Computed values

VAu3 (R-3m, No. 166) / DFT-HSE06 / magnetic moment: 0.8 μB/atom
LiAgGeO3 (P212121, No. 19) / DFT (LDA) (remark: doubtful: it includes the strain energy of another functional's geometry) / energy of mixing from Ag2GeO3 and Li2GeO3 in the P212121 structure: -10.14 meV/atom
ordered MgHf0.5Zr1.5In3 (I4mm, No. 107), at a pressure of 1.5 GPa / DFT-r2SCAN / density of states within about 0.4 eV of the Fermi level: 0.483 states/eV per atom
CaO2 (C2/c, No. 15), ε_[010] = +3%, uniaxial / r2SCAN+D4 / computed band gap: 3.7 eV
Mg6SnPbNF (F-43m, No. 216) / DFT-PBEsol / volume: 18 Å³/atom
TiMoGe (P4/nmm) / DFT-HSE06 / bulk modulus: 187 GPa
MgScTa (I4mm) / DFT-r2SCAN / formation energy: 0.1 eV/atom
MgCd3STe3 (R3m) / DFT-PBEsol / computed smallest direct gap: 0.477 eV
CuInSn (P42/mmc, No. 131), lattice parameters set to AuInSn values / HISS / computed band gap: 0.0 eV
Ti3Mo3Ge2Si (P-62m, No. 189), ε_[0001] = +2%, uniaxial / DFT-HSE06 / computed band gap: 0.0 eV
ordered Ge1.5Sn1.5C (Pmm2, No. 25) / DFT-HSE06 (remark: without LO-TO splitting) / highest zone-center phonon: 727 cm-1
ZrRh2Cu (Fm-3m, No. 225) / SevenNet-l3i5 (machine-learned potential) / shear modulus (Hill average): 34.33 GPa / Young's modulus (Hill average): 96.56 GPa / elastic constant C11: 187.8 GPa / elastic constant C12: 164.4 GPa / elastic constant C44: 67.85 GPa / Poisson's ratio (Hill average): 0.407
AlB2 (P6/mmm), +2.4% uniaxial strain along [11-20] / DFT-HSE06 / computed band gap: 0.0 eV
Sc2SbAsO6 (R3m, No. 160) / DFT-HSE06 / volume: 15 Å³/atom
tetra-auricupride (AuCu), ε_[001] = -1.6%, uniaxial / DFT-r2SCAN / density: 14.90 g/cm³ / mean distance to the nearest neighbour: 2.700 Å / shortest distance from Cu to its first shell of neighbours: 2.700 Å [lab value: unstrained AuCu (tetra-auricupride, P4/mmm): density 15.03 g/cm³]
Ca4LaB3O10 (Cm, No. 8), at a pressure of 10 GPa / DFT-PBEsol (remark: without LO-TO splitting) / highest zone-center phonon: 1371 cm-1
ordered Sn0.4Ge0.6Se0.2Te0.8 (R3m, No. 160), (11-20)-plane biaxial strain: -2.4%, cell clamped out of plane / r2SCAN+rVV10 / mean distance to the nearest neighbour: 2.839 Å / shortest distance from Sn to its first shell of neighbours: 2.803 Å / longest distance from Sn to its first shell of neighbours: 3.176 Å
CaNi4O8 (R-3m, No. 166), (0001)-plane biaxial strain: +1.5%, cell clamped out of plane / mBEEF / magnetic moment: 0.2 μB/atom
LaIn4AgS8 (R3m, No. 160) / PET-OMAD-S (machine-learned potential) / transverse speed of sound in a polycrystal: 1.673 km/s / elastic Debye temperature: 196.2 K
Cu2Ag (Fd-3m), on the lattice of Cu2In / DFT-r2SCAN / resistivity at 300 K: 7 μΩ cm
CrPt2 (Immm, No. 71) / PET-OMat-S (machine-learned potential) (remark: not the ground state) / lowest optical phonon at the zone centre (negative if imaginary): 97.41 cm⁻¹
Hf2ZrS3Se3 (P3m1, No. 156), at a pressure of 2 GPa / HSE06+D3 / lowest optical phonon at the zone centre (negative if imaginary): 20.87 cm⁻¹
AsN2F5 (Immm, No. 71) / r2SCAN+D3(BJ) / volume: 16 Å³/atom
Al7As6Sb (R3m) / DFT-r2SCAN (remark: without LO-TO splitting) / highest zone-center phonon: 391 cm-1
V6Mo3MnCr2 (Cmmm) / DFT-PBEsol / volume: 13 Å³/atom
Hf2V3Co (R-3m), -2% uniaxial strain along [11-20] / DFT-r2SCAN / lattice constant a: 5.088 Å / lattice constant c: 12.47 Å / density: 10.27 g/cm³ / mean distance to the nearest neighbour: 2.659 Å / shortest distance from V to its first shell of neighbours: 2.497 Å / longest distance from V to its first shell of neighbours: 2.546 Å
Zr6CuSi2 (P-62m, No. 189) / DFT-r2SCAN / resistivity from phonons at 300 K (in the basal plane): 140.6 μΩ cm / resistivity from phonons at 300 K (along c): 51.61 μΩ cm / electron-phonon coupling constant λ: 0.696 / electrons' mean free path at 300 K: 2.044 nm
LaIrAl3 (I4mm, No. 107), lattice parameters set to LaIrGa3 values / N12 / density of states within about 0.2 eV of the Fermi level: 0.622 states/eV per atom
LiOH (Ama2, No. 40) / DFT-r2SCAN / volume: 8 Å³/atom [lab value: LiOH (P4/nmm): volume 9.08 Å³/atom (diffraction)]
TiSi5C6 (R3) / PET-OMAD-S (machine-learned potential) / elastic constant C44: 123.0 GPa / Poisson's ratio (Hill average): 0.234 / longitudinal speed of sound in a polycrystal: 10.55 km/s / transverse speed of sound in a polycrystal: 6.220 km/s / elastic Debye temperature: 928.8 K
NbPt (Amm2) / PET-MAD-S 1.6 (machine-learned potential) / volume: 17 Å³/atom
LaFeF6 (Fm-3m, No. 225), +1.6% (110) biaxial strain / DFT-PBEsol / lowest optical phonon at the zone centre (negative if imaginary): 21.22 cm⁻¹